{"formula": "Co3NiGe4", "sg": "R3", "xc": "DFT-PBE", "energy of formation [eV per atom]": -0.20}
{"formula": "Pb2Cd3S4Se", "sg": "Imm2", "xc": "PET-OMat-S (machine-learned potential)", "remark": "without LO-TO splitting", "top optical phonon [cm⁻¹]": 253}
{"formula": "AlY₃O₆", "sg": "Cm", "xc": "MACE-MPA-0+D3(BJ) (machine-learned potential)", "lowest optical phonon at the zone centre (negative if imaginary) [cm⁻¹]": 81.02}
{"formula": "BiTaK₂S₆", "sg": "P4/mmm", "xc": "DFT-PBE", "calculated band gap [eV]": 0.00}
{"formula": "SnCO₄", "sg": "Cc", "xc": "PBE+D3(BJ)", "remark": "doubtful", "hole mass (harmonic mean over directions) [m_e]": 5.208}
{"formula": "TiHf₃SSe₇", "case": "two-dimensional (2D) nanosheet", "xc": "DFT-PBE", "electron affinity [eV]": 5.40}
{"formula": "Zr₄Si₅P₃", "sg": "Pm", "xc": "DFT (LDA)", "mean distance from the Si site to its first shell of neighbours [Å]": 2.648}
{"formula": "cinnabar CdTe", "xc": "DFT-PBEsol", "volume [Å³ per atom]": 30.1, "experiment": "CdTe (F-43m): volume = 34.01 Å³/atom (diffraction)"}
{"formula": "WNbSe₄", "case": "two-dimensional (2D) nanosheet", "xc": "WC", "work function [eV]": 5.38}
{"formula": "Ta2WMo2C5", "sg": "P3m1", "case": "+2% biaxial strain in the (0001) plane", "xc": "DFT-PBEsol", "volume [Å³ per atom]": 11.0}
{"formula": "NbYO₄", "sg": "P4̄m2", "case": "at 12 GPa", "xc": "DFT-PBEsol", "volume [Å³ per atom]": 10.6, "experiment": "NbYO4 (C2/c) at ambient pressure: volume = 12.22 Å³/atom (diffraction)"}
{"formula": "AlW", "sg": "Cmmm", "xc": "WC", "remark": "doubtful", "mean Fermi velocity [10⁵ m/s]": 6.918}
{"formula": "K4ZnP2", "sg": "R-3m", "case": "+1% biaxial strain in the (0001) plane", "xc": "DFT-PBEsol", "volume [Å³ per atom]": 33.8, "experiment": "unstrained K4ZnP2 (R-3m): volume = 34.53 Å³/atom (diffraction)"}
{"formula": "Ta₆CN₂", "sg": "P3̄1c", "xc": "PET-OMat-S (machine-learned potential)", "bulk modulus [GPa]": 283}
{"formula": "CuSr₂O₂Br₂", "sg": "I4/mmm", "case": "+2.25% uniaxial strain along [001]", "xc": "PBE+D3(BJ)", "remark": "doubtful", "uniaxial stress, positive in tension [GPa]": 0.423}
{"formula": "SnZrSe₄", "case": "two-dimensional (2D) nanosheet, -1.2% biaxial strain in its plane", "xc": "DFT (r2SCAN)", "work function [eV]": 6.08}